First-principles data

Compound  Symmetry  System  measured  Method  Remark  Result
InSb (indium(III) antimonide)  -  using the r2SCAN-rVV10 relaxed structure  band gap = 0.18 eV (cubic, 300 K)  DD-r2SCANH  without spin–orbit coupling, which may invert its bands  theoretical band gap 0.35 eV
CdI2-type cobalt dibromide  -  -  -  r2SCAN+D3, with HSE06's ε∞  D3 may have made this false  static permittivity 6.2
scheelite-type lead(II) molybdate  -  -  volume = 14.90 Å³/atom (diffraction)  SCAN  -  volume 14.8 Å³/atom
B3 Cs1 Ge1 O7  #33  -  -  B3LYP  -  energy of formation -2.42 eV/atom
YbFe2O4  R-3m  -  -  GGA-PBEsol  -  spin moment of Yb 0.39 μB; spin moment of Fe 3.23 μB; spin moment of O 0.16 μB
thallium copper tin sulfide (Tl2Cu2SnS4)  #72  structure from r2SCAN relaxation  -  r2SCAN0  -  theoretical least direct gap 2.39 eV
CuHg(SeO3)2  P21/c  on the r2SCAN structure  -  B3LYP  -  theoretical band gap 3.88 eV
double perovskite strontium aluminum niobate  -  -  -  DFT-LDA  of the electrons alone, at long wavelengths  refractive index 2.15; birefringence 0.000
cubic trihafnium tetranitride  -  -  -  vdW-DF-cx  -  isotropic shear modulus 152 GPa; isotropic Young's modulus 382 GPa; isotropic Poisson's ratio 0.255; elastic constant C11 475 GPa; elastic constant C12 153 GPa; elastic constant C13 153 GPa
rubidium indium sulfide (RbInS2)  #15  -  volume = 29.33 Å³/atom (diffraction)  HSE06 hybrid DFT  -  volume 30.5 Å³/atom
Cs2HgSn3S8  P212121  on the r2SCAN+rVV10 structure  band gap = 2.72 eV (orthorhombic)  PBE0  -  theoretical band gap 3.29 eV
CuNb3O8  P21/c  -  -  SCAN  -  energy of formation -2.59 eV/atom